Calculated properties

As measured, LaPO4 (P21/c) has a formation enthalpy of -1994 kJ/mol (powder, 298 K, oxide melt solution calorimetry). We ran DFT (r2SCAN) on monazite LaPO<sub>4</sub> and found that its E<sub>f</sub> is -3.3 eV per atom.